crystal & symmetry & experiment & method & result \\
\hline
CdGaAlS$_4$ & I$\bar{4}$ & - & HSE06 hybrid DFT & computed lowest direct bandgap 3.57 eV; computed E$_g$ (with SOC) 3.56 eV \\
Cs2KSnBr6 & I4/m & - & HSE06 hybrid DFT & computed lowest direct bandgap 0.87 eV \\
UK$_5$S$_5$ & C2/m & - & r²SCAN+rVV10 & computed lowest direct bandgap 1.33 eV; computed E$_g$ (with SOC) 1.06 eV \\
Na$_2$RuTeO$_6$ & R3 & - & HSE06 hybrid DFT & computed lowest direct bandgap 2.20 eV \\
Ba$_7$Ti$_2$Ta$_4$O$_{21}$ & R$\bar{3}$m & - & HSE06 hybrid DFT & computed lowest direct bandgap 4.28 eV; computed E$_g$ (with SOC) 4.21 eV; computed SOC-corrected minimum direct gap 4.21 eV \\
Ag$_4$TiS$_4$ & I$\bar{4}$2m & - & HSE06 hybrid DFT & computed lowest direct bandgap 2.57 eV; computed E$_g$ (with SOC) 2.15 eV \\
NaTl$_2$InCl$_6$ & P2$_1$/c & - & HSE06 hybrid DFT & computed lowest direct bandgap 4.29 eV; computed E$_g$ (with SOC) 4.19 eV; computed SOC-corrected minimum direct gap 4.27 eV \\
Ba$_2$ZnZrSe$_5$ & Cmc2$_1$ & - & HSE06 hybrid DFT & computed lowest direct bandgap 1.40 eV; computed E$_g$ (with SOC) 1.20 eV; computed SOC-corrected minimum direct gap 1.27 eV \\
C$_{10}$H$_{13}$NO & P2$_1$ & - & HSE06 hybrid DFT & computed lowest direct bandgap 4.92 eV; computed E$_g$ (with SOC) 4.92 eV \\
Cs$_3$LaCl$_6$ & C2/c & - & HSE06 hybrid DFT & computed lowest direct bandgap 6.31 eV; computed E$_g$ (with SOC) 6.24 eV \\
bismuth chloride (BiCl$_3$) & Pnma & - & HSE06 hybrid DFT & computed lowest direct bandgap 4.46 eV; computed E$_g$ (with SOC) 3.55 eV; computed SOC-corrected minimum direct gap 3.67 eV \\
C18H30Ni2O24Zn & C2 & - & r²SCAN+U+rVV10 & computed lowest direct bandgap 3.39 eV \\
hydrogen (H) & Pa$\bar{3}$ & H2 (P63/mmc): band gap 14.5 eV (vacuum-ultraviolet absorption); H2 (solid, P63/mmc): optical gap 11.1 eV (solid hydrogen, absorption edge, approximate) & HSE06 hybrid DFT & computed lowest direct bandgap 11.49 eV; computed E$_g$ (with SOC) 10.97 eV \\
Cs$_2$CuAl$_3$F$_{12}$ & R$\bar{3}$m & - & HSE06 hybrid DFT & computed lowest direct bandgap 3.80 eV; computed E$_g$ (with SOC) 3.76 eV \\
cubic elpasolite Cs$_2$NaGdF$_6$ & - & - & HSE06 hybrid DFT & computed lowest direct bandgap 8.83 eV \\
silver monofluorophosphate (Ag$_2$PO$_3$F) & C2/c & - & HSE06 hybrid DFT & computed lowest direct bandgap 2.70 eV; computed E$_g$ (with SOC) 2.64 eV \\